orthorhombic magnesium silicon arsenide (Pna2<sub>1</sub>) by DFT-r2SCAN → calculated bandgap energy 1.76 eV; vs lab value: MgSiAs2 (I-42d): band gap = 1.83 eV
orthorhombic FeRhPtAl (Pmmm) by optB88-vdW → calculated bandgap energy 0.00 eV
monoclinic ordered Sn<sub>0.5</sub>Si<sub>0.5</sub>S<sub>2</sub> (C2) by HSE06@PBE → calculated bandgap energy 2.68 eV
monoclinic ZrSi<sub>2</sub>N<sub>4</sub> (P2<sub>1</sub>/m) by optB88-vdW → calculated bandgap energy 1.86 eV
rhombohedral H<sub>2</sub>HfMoO<sub>6</sub> (R-3) by GW (G0W0 from PBEsol) → calculated bandgap energy 2.48 eV
rhombohedral MgIrAs<sub>2</sub> (R3m), under 1.5 GPa by DFT-PBE → calculated bandgap energy 0.00 eV
monoclinic Hf<sub>5</sub>NbN<sub>6</sub> (C2/m), +1.5% biaxial (001) strain at constant perpendicular cell length by DFT (LDA) → calculated bandgap energy 0.00 eV
bismuth telluroiodide, nanosheet, biaxial in-plane strain ε = +0.75% by DFT-PBE → calculated bandgap energy 1.46 eV